Calculated properties

crystal  symmetry  method  cell volume per atom [Å³ per atom]  measured
hexagonal CsSc₃Te₄  No. 194  r²SCAN+rVV10  29.9  -
triclinic Cu₁₆Zn₈Sn₇RuSe₂₄S₈  No. 1  r²SCAN  22.0  -
cubic Mg₂₆BeSe₂₇  No. 225  B3LYP  20.9  -
4H-SrMnO₃  No. 194  r²SCAN+U  11.7  volume 11.64 Å³/atom (diffraction)
tetragonal ScMo  No. 129  r²SCAN+rVV10  19.3  -
orthorhombic LiI·H₂O  No. 51  r²SCAN+rVV10  15.2  -
tetragonal LiBi  No. 123  r²SCAN  23.9  -
monoclinic ZrSnF₆  No. 13  r²SCAN+rVV10  13.4  volume 13.83 Å³/atom (295 K, diffraction)
rhombohedral TbCu₃Te₃  No. 148  r²SCAN  23.9  -
hexagonal PrZnGe  No. 194  r²SCAN  22.2  -
orthorhombic Mn₂Co₃Ga  No. 65  r²SCAN  11.5  -
Ba2Ge2Te5  Pna21  r²SCAN+rVV10  34.3  -
rhombohedral Zn₃TeO₆  No. 148  HSE06  11.3  Zn3TeO6 (C2/c): volume 11.32 Å³/atom (293 K, diffraction)
monoclinic BaSrSiS₄  No. 11  r²SCAN  26.1  -
orthorhombic AlWCl₈  No. 63  r²SCAN  28.7  -
AgCdVO4  Pnma  r²SCAN  13.4  volume 13.29 Å³/atom (diffraction)